Computed values

## monoclinic MnSbTe [P2_1/c], (001) slab, 11.8 Å thick film
DFT (PBEsol) results
work function: 4.64 eV

## tetragonal Ni3GeSe4 [I-42m], (100) slab, 10.7 Å thick film
r2SCAN meta-GGA results
work function: 4.90 eV

## tetragonal Ta-Mn-Fe compound Ta2MnFe [P4/mmm], (110) slab, 6.4 Å thick film
DFT (PBEsol) results
work function: 4.70 eV

## MnP-type platinum monogermanide, (110) slab, 6.2 Å thick film
r2SCAN meta-GGA results
work function: 4.80 eV

## MnFe2Ni2 [R-3m], (0001) surface, 8.0 Å film
r2SCAN meta-GGA results
work function: 4.46 eV

## Au3Ag2Zn2 [C2/m], (001) surface, 18.9 Å film
HSE06 hybrid DFT results
work function: 4.51 eV

## monoclinic In3Se2S2 [C2/m], (110) slab, 3.7 Å thick film
HSE06 hybrid DFT results
work function: 5.39 eV

## orthorhombic Sc-Au compound ScAu3 [Pmmn], (100) slab, 7.2 Å thick film
HSE06 hybrid DFT results
remark: doubtful
work function: 4.40 eV

## tetragonal Y-Ag-In compound Y5AgIn4 [P4/mmm], (101) slab, 10.5 Å thick film
r²SCAN+SOC results
work function: 3.73 eV

## La2Pd2Sn [P4/mbm], (100) surface, 15.6 Å film
DFT (PBEsol) results
work function: 2.76 eV

## V3W3N4 [P4mm], (110) surface, 8.2 Å film
DFT (PBEsol) results
work function: 3.74 eV

## orthorhombic Ti3Se (titanium selenide) [Cmcm], (010) slab, 4.7 Å thick film
r²SCAN+D3(BJ)-ATM results
work function: 3.79 eV

## monoclinic Ti-Ta-W-Mo compound Ti2TaW2Mo4 [C2/m], (100) slab, 12.7 Å thick film
HSE06 hybrid DFT results
work function: 4.23 eV

## Au3InSbBi [P21/m], (010) surface, 4.1 Å film
AM05 results
work function: 4.16 eV

## PtCu2 [P-3m1], (10-10) surface, 6.9 Å film
DFT (PBEsol) results
work function: 5.07 eV

## L12 TiPt3 [Pm-3m], (311) surface, 4.7 Å film
r2SCAN meta-GGA results
work function: 4.88 eV
expt.: TiPt3 (Pm-3m): work function = 5.02 eV (single crystal, (111) face, ultraviolet photoelectron spectroscopy)

## tetragonal V-Ga compound VGa3 [I4/mmm], (100) slab, 3.7 Å thick film
HSE06 hybrid DFT results
work function: 4.53 eV

## tetragonal Ta-W compound Ta5W [P4/mmm], (101) slab, 12.4 Å thick film
HSE06 hybrid DFT results
work function: 3.83 eV

## tetragonal La5PSe4 [I4/mmm], (100) slab, 8.5 Å thick film
DFT (PBEsol) results
work function: 2.55 eV

## Pt8Ni [I4/mmm], (001) surface, 3.9 Å film
HSE06 hybrid DFT results
remark: doubtful
work function: 5.63 eV

## MgRuO4 (magnesium ruthenium oxide), (001) surface slab, ~8 Å slab cut parallel to {101} of the tetragonal parent structure, with Se occupying the outermost O sites
DFT (PBEsol) results
work function: 5.65 eV

## orthorhombic V-Pt-Pd compound V2Pt3Pd [Cmmm], (100) slab, 7.7 Å thick film
HSE06 hybrid DFT results
work function: 4.96 eV

## tetragonal Pd-Ni-Al compound Pd4NiAl5 [P4/mmm], (110) slab, 6.3 Å thick film
DFT (PBEsol) results
work function: 4.79 eV

## orthorhombic scandium monogermanide (ScGe) [Pnma], (001) slab, 8.1 Å thick film
r2SCAN meta-GGA results
work function: 3.84 eV

## FeCoPt2 [Cm], (010) surface, 4.0 Å film
HSE06 hybrid DFT results
remark: doubtful
work function: 4.20 eV

## L12 MnPt3, (311) slab, 5.8 Å thick film
DFT (PBEsol) results
work function: 5.07 eV

## Fe-Pt-Pd compound FePt4Pd, (101) surface slab, ca. 11 Å thick, outermost platinum exchanged for gold
HSE06 hybrid DFT results
remark: doubtful
work function: 5.03 eV

## SbSe2, neutral antisite antimony on the selenium sublattice in a sheet, 48-atom simulation cell
MS0 results
remark: doubtful
work function: 5.25 eV

## Ru-Co-Al compound RuCo4Al5, (101) surface slab, approx. thickness: 11 Å, orientation: {510} (parent cubic basis), substitution: Ge for outermost Al
DFT (PBEsol) results
work function: 4.37 eV

## tetragonal Ti-Fe-Ga compound Ti5Fe4Ga [P4/mmm], (101) slab, 5.7 Å thick film
HSE06 hybrid DFT results
work function: 3.65 eV

## hexagonal Y-Rh-Ga compound Y2RhGa3 [P6_3/mmc], (10-10) slab, 14.2 Å thick film
HSE06 hybrid DFT results
work function: 3.10 eV

## Ir5Rh4 [Immm], (001) surface, 17.1 Å film
r²SCAN+D3(BJ)-ATM+SOC results
work function: 5.44 eV